Calculated properties

| crystal | space group | case | measured | method | remark | result |
|---|---|---|---|---|---|---|
| Y2Ni3B6 | Cmmm | - | - | PBEsol | - | density of states within about 0.4 eV of the Fermi level 0.375 states/eV per atom |
| V4AgTe8 | I-4m2 | - | - | r2SCAN | - | lattice constant a 7.881 Å; lattice constant c 11.15 Å |
| Zn2SnSi2O8 | C2/m | - | - | HSE06 | - | computed widest gap near the Fermi level 3.551 eV; computed gap between filled and empty levels 3.551 eV |
| Cd2ZnS3 | Pmn21 | - | - | GAM | doubtful: it includes the strain energy of another functional's geometry | formation energy -0.57 eV/atom |
| BeZnTe2 | P3m1 | (11-20) face, 8.2 Å film | - | r2SCAN | - | ionization potential 5.65 eV |
| Mg3Ga | Cmcm | - | - | LDA | - | density of states within about 0.4 eV of the Fermi level 0.324 states/eV per atom |
| AuAg6Zn2 | C2/m | - | - | HISS | - | computed band gap 0.00 eV |
| TaPd2 | Immm | - | a = 2.896, b = 3.79, c = 8.397 Å (diffraction, on the paper's own axes) | r2SCAN | - | lattice constant a 2.891 Å; lattice constant b 3.821 Å; lattice constant c 8.443 Å; density 14.02 g/cm³; mean distance to the nearest neighbour 2.771 Å; shortest distance between two atoms 2.771 Å |
| ZnIn8 | I4/mmm | - | - | mBEEF | doubtful | density of states within about 0.2 eV of the Fermi level 0.376 states/eV per atom |
| V2In | I4/mmm | (110) surface, 11.2 Å film | - | optB88-vdW | - | computed band gap 0.00 eV |
| Li2CaBr4 | C2/m | (110) face, 8.1 Å film | - | TASK | - | electron affinity 0.84 eV |
| ScHf2N3 | P-3m1 | (10-10) surface, 11.0 Å film | - | PBEsol | - | surface energy 3.31 J/m2 |
| CoPt4Ni3Si4 | Pm | neutral Si vacancy (VSi) (next to 2 Co, 4 Ni and 3 Pt), 24-atom cell, from the pure elements | - | OFR2 | doubtful: it includes the strain energy of another functional's geometry | formation energy 2.83 eV |
| GaAl2As3 | P3m1 | Ge at the As position (GeAs) (next to 1 Al and 3 Ga), 1 in 12 | - | optB88-vdW | doubtful | net spin moment of the cell 0.020 μB; largest spin moment on one atom 0.005 μB |
| LaNbO4 | I41/a | (101) face, 9.7 Å film | - | HSE12s | - | ionization potential 6.53 eV |
| Ca3IrIn3Ge2 | P-62m | (10-10) surface, 12.6 Å film | - | r2SCAN+SOC | - | work function 3.15 eV |
| ZrFeSb | P63mc | (11-20) surface, 8.6 Å film | - | HSE06 | doubtful: it includes the strain energy of another functional's geometry | surface energy 1.20 J/m2 |
| HfZrMoRh | P4mm | Pd at the Rh position (PdRh), 1 in 8 | - | HSE12 | - | density of states within about 0.4 eV of the Fermi level 0.544 states/eV per atom |
| HfCuSn | I4/mmm | Bi at the Sn position (BiSn), 1 in 10 | - | r2SCAN+rVV10 | - | density of states within about 0.4 eV of the Fermi level 0.319 states/eV per atom |
| Hf2N2O | P21/m | (010) face, 6.8 Å film | - | BEEF-vdW | - | computed smallest direct gap 1.890 eV |
| corundum-type Ti2O3 | R-3c | Mg substituting for Ti, 1 in 16 | - | PBEsol | - | density of states within about 0.4 eV of the Fermi level 0.491 states/eV per atom |
| Sc3S2 | R-3c | (0001) face, 8.8 Å film | - | PBEsol | - | work function 4.11 eV |
| Mg3Rh3Bi | R-3m | Ge at the Bi position (GeBi), 1 in 4 | - | r2SCAN | - | density of states within about 0.4 eV of the Fermi level 0.354 states/eV per atom |
| Ca2LaRh | Cmcm | (110) face, 3.7 Å film | - | PBEsol | - | work function 2.60 eV |